First-principles data

GGA-PBE predicts that tetragonal Ag3Bi2In3N2 (space group P4mm) has a ΔH_f of 0.4 eV per atom.

revPBE+D3(BJ) predicts that K5LiSe3 (space group P-62m) has a ΔH_f of -1.0 eV per atom.

SCAN predicts that Au4Al5Ga3 (space group P-42m) (P-42m order with 58% unlike pairs) (remark: doubtful: it includes the strain energy of another functional's geometry) has a ΔH_f of -0.6 eV per atom.

r²SCAN gives tetragonal MoO5W (space group I4mm) (remark: doubtful: it includes the strain energy of another functional's geometry) a ΔH_f of -2.0 eV per atom.

PET-OMat-S (machine-learned potential) predicts that PdIrGeSi (space group Pmn21) has a ΔH_f of -0.5 eV per atom.

GGA-PBE gives rhombohedral Na2NbO6Ta (space group R-3) (remark: doubtful: it includes the strain energy of another functional's geometry) a ΔH_f of -2.6 eV per atom.

PET-OMat-S (machine-learned potential) predicts that trigonal ReSe4Sn (space group P3m1) (remark: doubtful: it includes the strain energy of another functional's geometry) has a ΔH_f of -0.1 eV per atom.

GGA-PBEsol predicts that an ultrathin sheet of ordered Sn0.5Ge0.5Te2 has a ΔH_f of 0.1 eV per atom.

MACE-MPA-0 (machine-learned potential) gives tetragonal HfO6Pb2Zr (space group P4/mmm) a ΔH_f of -2.6 eV per atom.

GGA-PBE gives rhombohedral AlAsInSb (space group R3m) a ΔH_f of -0.2 eV per atom.

GGA-PBE predicts that monoclinic Au3In2Pd2Sb3 (space group P2/m) (remark: doubtful: it includes the strain energy of another functional's geometry) has a ΔH_f of -0.1 eV per atom.

WC gives tetragonal AuI6K2Tl (space group P4/mmm) (remark: doubtful: it includes the strain energy of another functional's geometry) a ΔH_f of -0.8 eV per atom.

SevenNet-l3i5 (machine-learned potential) gives YAlBN3 (space group P3m1) a ΔH_f of -0.7 eV per atom.

LDA gives rhombohedral CNbW (space group R3m) (remark: doubtful: it includes the strain energy of another functional's geometry) a ΔH_f of -0.3 eV per atom.

AM05 gives Li2In2SeS3 (space group C2) (remark: doubtful: it includes the strain energy of another functional's geometry) a ΔH_f of -0.9 eV per atom.

GGA-PBEsol predicts that tetragonal Si2Th (space group I4/mmm) has a ΔH_f of -0.4 eV per atom. Experimentally, Si2Th (I41/amd) has a formation enthalpy of -167 kJ/mol (give or take 0.021, by direct synthesis calorimetry).

PET-OMat-S (machine-learned potential) predicts that cubic CuGa2 (space group Fm-3m) has a ΔH_f of -0.1 eV per atom.

GGA-PBEsol gives monoclinic Ag2GaInO4 (space group C2/m) a ΔH_f of -1.2 eV per atom.

RPBE predicts that Y2Si2O7 (space group P21/m) (remark: doubtful: it includes the strain energy of another functional's geometry) has a ΔH_f of -3.1 eV per atom.

GGA-PBE predicts that L12 Al3Ti has a ΔH_f of -0.4 eV per atom. Experiment gives Al3Ti (I4/mmm) a formation enthalpy of -148 kJ/mol (at 298 K, by direct reaction calorimetry).

PET-OMat-S (machine-learned potential) predicts that rhombohedral CdPbSeTe (space group R3m) has a ΔH_f of -0.4 eV per atom.

GGA-PBEsol predicts that tetragonal O4TaY (space group P-4m2) has a ΔH_f of -3.2 eV per atom. When O4TaY (M' monoclinic, P2/c) is measured, the formation enthalpy is -2067 kJ/mol (powder, 298 K, oxide melt solution calorimetry with literature oxide enthalpies).

LDA predicts that trigonal Al2AsGaSb2 (space group P3m1) has a ΔH_f of -0.2 eV per atom.

PET-MAD-S 1.6 (machine-learned potential) predicts that tetragonal GeInMoS8Y (space group I-4m2) has a ΔH_f of -0.8 eV per atom.